First-principles data

Calculations on V2O5 [Pnma] with HSE06 yield a calculated E$_g$^dir of 3.72 eV. In experiments on V2O5 (Pmmn), the smallest direct gap is 2.3 eV (powder, diffuse reflectance).
With r2SCAN, we obtain for the (10$\bar{1}$1) face of WReSi$_2$ [P$\bar{6}$m2] a surface energy per unit area of 2.63 J/m².
Calculations on P2O5 [P41212] with r2SCAN yield an E$_f$ of -2.09 eV atom⁻¹. In experiments on P4O10 (phase not stated), the formation enthalpy is -713.2 kcal/mol, or -2.209 eV/atom (298 K, relative to white phosphorus).
With HSE06, we obtain for LaSc$_2$CrTe$_6$ [Cmc2$_1$] a calculated density of 5.22 g cm⁻³ and an energy relative to the most stable decomposition products of 33 meV atom⁻¹.
With G0W0 with the Wannier-Mott model (from r2SCAN), we obtain for ZnBeTe2 [I-42d] (remark: with the binding by the Wannier-Mott model) a calculated optical band gap (G0W0-BSE) of 3.12 eV and a lowest direct exciton energy (G0W0+BSE) of 3.16 eV.
Calculations on the (001) surface of Sb2Te3 [Pnma] with r2SCAN+rVV10 yield an IP of 4.94 eV.
With r2SCAN, we obtain for ordered Mg$_{0.5}$Zn$_{0.5}$O [Pna2$_1$] a LTC in the direction of easiest heat flow at room temperature from the phonon Boltzmann equation at the r2SCAN level of 28.24 W/(m·K).
With r2SCAN+rVV10, we obtain for the (112) surface of Pt5AgP [P4/mmm] a surface energy per unit area of 1.75 J/m².
With r2SCAN, we obtain for Mg$_3$Ti$_4$N$_7$ [R3] a calculated density of 4.46 g cm⁻³, an energy relative to the most stable decomposition products of 9 meV atom⁻¹, a cohesive energy of 5.71 eV atom⁻¹ and an electronic density of states at the Fermi level N(E$_F$) of 0.16 per eV per atom.
With Boltzmann equation in PET-MAD, on a structure that the potential relaxed and DFT didn't, we obtain for Na$_3$Li$_3$Al$_2$F$_{12}$ [Ia$\bar{3}$d] (temperature: 300) a ratio of coherences' conductivity κ$_C$ to total lattice thermal conductivity at room temperature (Boltzmann equation, machine-learned force field) of 36.57 %, a 4ph share of the total scattering rate of heat-carrying phonons at room temperature (phonon BTE with an ML potential) of 7.9 %, a cutoff MFP giving half of the total lattice thermal conductivity at room temperature by the BTE with a machine-learned force field of 19.4 nm, a 300 K lattice thermal conductivity (LTC) along a from the Peierls–Boltzmann equation using a machine-learned potential of 2.27 W/(m·K), a b-axis lattice thermal conductivity at room temperature (machine-learned interatomic potential, phonon BTE) of 2.27 W/(m·K) and a lattice contribution to the c-axis thermal conductivity at room temperature from Boltzmann transport theory with a machine learning potential (MLP) of 2.27 W/(m·K).
With r2SCAN, we obtain for CaAl4As4 [P3m1] an E$_f$ of -0.72 eV atom⁻¹.
With r2SCAN, we obtain for MnIr$_2$Se$_4$ [Fd$\bar{3}$m] a calculated density of 8.50 g cm⁻³, an energy relative to the most stable decomposition products of 24 meV atom⁻¹ and a cohesive energy of 4.45 eV atom⁻¹.
With PBEsol, with HSE06's band energies, we obtain for WBSe$_3$ [P$\bar{3}$m1] (carriers: holes) a relative contribution of acoustic modes to the resistivity of holes, to the nearest 5% of 55 % and a HSE06 valence-band density-of-states mass of 0.63 m_0.
Calculations on ScTiNbB$_6$ [P$\bar{6}$m2] with r2SCAN yield a magnetization M of 0.00 Bohr magnetons per atom.
Calculations on LuB4 [P4/mbm] with r2SCAN yield a calculated bandgap of 0.00 eV.
With AMSET without the carriers' screening of phonons (r2SCAN's bands fitted to HSE06's, with spin-orbit coupling), we obtain for indium monosulfide (InS) [Pbca] (temperature: 600, bands: hse06, carriers: holes, doping: 19) an AMSET-predicted Seebeck coefficient α at n$_h$ = 10¹⁹ cm⁻³ and T = 600 K of 415 uV/K, a maximum p-type power factor at 600 K from AMSET of 3.6 μW/(cm K²), a doping-optimised p-type AMSET power factor along the most favourable axis at 600 K of 4.1 μW/(cm K²), a p-type power factor anisotropy at 600 K (AMSET, best-axis peak over worst-axis value at the same doping) of 1.7 and a maximum p-type thermoelectric figure of merit at 600 K (assumed κ$_L$) of 0.19.
With r2SCAN, we obtain for Fe$_7$Ge$_3$S$_{13}$ [Cc] an incompressibility of 38 GPa.
Calculations on SmMoO3 [Pnma] with r2SCAN+U yield a calculated density of 7.63 g cm⁻³.
Calculations on the (011) face of CuPS [Pnma] with r2SCAN+rVV10 yield a work function Φ of 5.32 eV.
With PBEsol, we obtain for MgAl2S4 [Imma] a magnetization M of 0.00 Bohr magnetons per atom.
With HSE06, we obtain for LiCu3H4 [Pmn21] a magnetization M of 0.00 Bohr magnetons per atom.
Calculations on Al$_3$AsSe$_3$ [Cm] (temperature: 300) with Boltzmann equation in PET-MAD, on a structure that the potential relaxed and DFT didn't yield a Tr(κ$_L$)/3 at room temperature (BTE, ML interatomic potential) of 12.10 W/(m·K), a largest eigenvalue of the κ$_l$ tensor at room temperature (MLIP + BTE) of 17.42 W/(m·K), a lattice contribution to the thermal conductivity at room temperature, minimized over direction (Boltzmann equation, ML interatomic potential) of 8.17 W/(m·K), a max-to-min anisotropy ratio of the phonon thermal conductivity at room temperature from BTE calculations with a machine-learned force field of 2.13, a Tr(κ$_L$)/3 of the isotope-pure crystal at room temperature from the phonon Boltzmann equation with an ML interatomic potential of 12.81 W/(m·K) and an average phonon broadening relative to mode frequency at room temperature from the BTE with a machine-learning force field of 0.68 %.
Calculations on La$_4$TiV$_4$O$_{15}$ [C2/c] with r2SCAN yield a G of 84 GPa and a tensile modulus of 218 GPa.
Calculations on Cu$_2$GeO$_3$ [Pnma] with r2SCAN yield a calculated density of 6.08 g cm⁻³, an energy relative to the most stable decomposition products of 105 meV atom⁻¹ and a cohesive energy of 4.43 eV atom⁻¹.
With HSE06, on the structure from r2SCAN+D4, we obtain for 2H-MoTe2 [P63/mmc] an ε$_∞$ (HSE06) of 14.71. As measured, MoTe2 (P63/mmc) has an electronic permittivity of 8.4 (2H, along c, from reflectance at 1.6 um, at liquid-nitrogen temperature).
With r2SCAN+rVV10, we obtain for Y2Be2(BO3)3(OH)·H2O [P1] an E$_f$ of -2.72 eV atom⁻¹.
With r2SCAN+rVV10, we obtain for cadmium diphosphide (CdP$_2$) [I4$_1$22] a G of 29 GPa and a tensile modulus of 74 GPa.
With HSE06, we obtain for GaRh$_3$O$_6$ [R$\bar{3}$] a calculated bandgap of 3.06 eV.
Calculations on sodium niobate (NaNbO$_3$) [R3c] with r2SCAN (remark: without LO-TO splitting) yield a highest phonon wavenumber at q = 0 (without LO–TO splitting) of 916 cm-1.
With HSE06, we obtain for La$_4$In$_2$O$_9$ [P2$_1$/c] a calculated E$_g$^dir of 4.04 eV.
Calculations on MoSi2-type FeAl$_2$ [I4/mmm] with r2SCAN yield a magnetization M of 0.00 Bohr magnetons per atom.
Calculations on ZrNbTe [P4/nmm] with r2SCAN+D4 yield an E$_f$ of -0.59 eV atom⁻¹.